First-principles data

KNaGeF6 (F-43m), -0.5% biaxial strain in the (001) plane | GGA-PBEsol | atomic volume 15 Å³ per atom
HfTiWSi6 (P2) | r²SCAN | atomic volume 14 Å³ per atom
WTeO6 (R-3) | PET-OMat-S (machine-learned potential) | atomic volume 13 Å³ per atom
orthorhombic MgCdHg₃S₅ (Imm2) | PET-OMat-S (machine-learned potential) | atomic volume 26 Å³ per atom
cassiterite (stannic oxide) | LAK | atomic volume 12 Å³ per atom [measured: volume 11.92 Å³/atom (diffraction)]
tetragonal TaNiSi₂ (I4/mmm) | GGA-PBEsol | atomic volume 13 Å³ per atom
CdHgTe2 (P-4m2), at 4 GPa | PBE+D3 | atomic volume 32 Å³ per atom
orthorhombic ZrVP (Pnma), (100) biaxial strain, ε = -0.5% | GGA-PBEsol | atomic volume 15 Å³ per atom [measured: unstrained ZrVP (Pnma): volume 15.39 Å³/atom (diffraction)]
CuAlTe2 (Amm2) | r2SCAN+D3(BJ)-ATM | atomic volume 25 Å³ per atom
tetragonal Ce₂TiAlO₆ (P4/mmm) | MACE-MPA-0 (machine-learned potential) | atomic volume 11 Å³ per atom
orthorhombic SrCaSi (Pnma), (001) biaxial strain, ε = -1% | GGA-PBEsol | atomic volume 29 Å³ per atom [measured: unstrained SrCaSi (Pnma): volume 30.63 Å³/atom (diffraction)]
rhombohedral Al₂AsSb (R3m), (10-10) biaxial strain, ε = +1.6% | LDA | atomic volume 26 Å³ per atom
alpha-rhombohedral boron, (10-10) biaxial strain, ε = -0.8% | GGA-PBEsol | atomic volume 7 Å³ per atom [measured: unstrained B (R-3m): volume 7.32 Å³/atom (diffraction)]
AgSbSe2 (P3m1) | AM05 | atomic volume 30 Å³ per atom
orthorhombic TiZrSe₄ (Imma) | PET-MAD-S 1.6 (machine-learned potential) | atomic volume 24 Å³ per atom [measured: TiZrSe4 (P2/m): volume 23.13 Å³/atom (diffraction)]
orthorhombic Ti₃Al₅ (Pmmm) | PET-OMAD-S (machine-learned potential) | atomic volume 16 Å³ per atom